Simulation summary

ordered Cd₀.₅Mg₀.₅Cl₂, atomically thin sheet | DFT-LDA | calculated lowest direct band-gap energy E_dir: 3.924 eV
Sr4AlSbO8 in C2/m | hybrid DFT (HSE06) | calculated lowest direct band-gap energy E_dir: 4.338 eV
InS, atomically thin sheet, in-plane ε_xx = ε_yy = +2.4% | DFT (PBEsol) | calculated lowest direct band-gap energy E_dir: 1.612 eV
ordered InP₀.₅As₀.₅ in Pmn2₁, orthorhombic | GLLB-SC | calculated lowest direct band-gap energy E_dir: 0.600 eV
cubic CdS in F4̄3m, cubic | DFT (PBE) | calculated lowest direct band-gap energy E_dir: 1.040 eV [measured: band gap = 2.5 eV (cubic, 298 K)]
Sr₂CaMoO₆ in Fm3̄m, cubic, under an applied pressure of 2 GPa | hybrid DFT (HSE06) | calculated lowest direct band-gap energy E_dir: 3.522 eV [measured: Sr2CaMoO6 (P21/c) at ambient pressure: band gap = 2.7 eV (powder, diffuse reflectance)]
Ba2ZrTiO6 in P4/mmm, -1% uniaxial strain along [110] | HSEsol | calculated lowest direct band-gap energy E_dir: 3.801 eV
GeSb₂Te₄, atomically thin sheet | SCAN | calculated lowest direct band-gap energy E_dir: 0.542 eV
SnPtS2Se2, sheet, +2% uniaxial strain in its plane, at right angles to a shortest lattice vector, other dimensions held | PBE0@PBE | calculated lowest direct band-gap energy E_dir: 2.630 eV
CuP₂SbSe₆ in C2, monoclinic | PBE+D3(BJ) | calculated lowest direct band-gap energy E_dir: 0.863 eV
NaBiSn₂O₆ in P4mm, tetragonal, under an applied pressure of 3 GPa | PBE0@PBE | calculated lowest direct band-gap energy E_dir: 4.670 eV
LaYO3 in P-3m1, -0.5% biaxial strain in the (10-10) plane | DFT (r2SCAN) | calculated lowest direct band-gap energy E_dir: 4.424 eV
TiO₂-II in Pbcn, orthorhombic, uniaxial strain ∥ [001]: -1.5% | DFT-LDA | calculated lowest direct band-gap energy E_dir: 2.731 eV [measured: unstrained TiO2 (anatase, I41/amd): smallest direct gap = 3.98 eV (experiment quoted from earlier work)]
GaS, atomically thin sheet | hybrid DFT (HSE06) | calculated lowest direct band-gap energy E_dir: 3.444 eV
Ga₂AlP₂Sb in Imm2, orthorhombic | DFT (PBEsol) | calculated lowest direct band-gap energy E_dir: 0.693 eV
ordered AlAs₀.₇₅Sb₀.₂₅ in Cm, monoclinic, (010) in-plane biaxial strain of +4.5% | HSE06@PBE | calculated lowest direct band-gap energy E_dir: 0.975 eV